[GGA-PBEsol] MgIrRuFeC (Pmmm) (remark: not the ground state): volume = 12.3 Å³/atom
[HSE06+D3] C2H6N4Se2 (P2_1/c): volume = 11.5 Å³/atom
[GGA-PBEsol] LaWO4 (C2/c), under biaxial strain of +2% in the (010) plane: volume = 13.6 Å³/atom
[GGA-PBEsol] lead iron tantalate (Pb2FeTaO6) (P4/mmm), under biaxial strain of -3.6% in the (110) plane (remark: not the ground state; doubtful): volume = 12.0 Å³/atom
[SevenNet-l3i5 (machine-learned potential)] RbAsCl4 (C2) (remark: doubtful: it relaxed to a cell whose proportions differ from the given one's by over 8%): volume = 35.0 Å³/atom
[r²SCAN] VNiSi (P6_3/mmc): volume = 11.8 Å³/atom
[r²SCAN] WPtGe (Pnma): volume = 15.2 Å³/atom
[r²SCAN] Zr6IrSb2 (P-62m), under biaxial strain of +1.2% in the (0001) plane: volume = 22.2 Å³/atom
[PET-OMat-S (machine-learned potential)] La4Au3Ge (Pmm2): volume = 28.0 Å³/atom
[HSEsol] Ta2AlC (P6_3/mmc), external pressure of 15 GPa: volume = 13.2 Å³/atom
[rev-vdW-DF2] Zr3Pt2Se10 (C2/m): volume = 24.1 Å³/atom
[mBEEF] CdAl2Te4 (P-42m): volume = 33.4 Å³/atom
[GGA-PBEsol] FePt5 (Cmmm), AFM stacking of FM (010) layers: volume = 14.5 Å³/atom
[GGA-PBEsol] 2H delafossite cuprous chromite, parallel magnetic moments: volume = 10.8 Å³/atom [measured: CuCrO2 (P63/mmc): volume = 10.92 Å³/atom (diffraction)]
[mBEEF] platinum tribromide (PtBr3) (P321): volume = 28.3 Å³/atom [measured: PtBr3 (R-3): volume = 27.06 Å³/atom (diffraction)]
[vdW-DF-C09] CsGeBiBr6 (P312) (remark: doubtful: it relaxed to a cell whose proportions differ from the given one's by over 8%): volume = 38.8 Å³/atom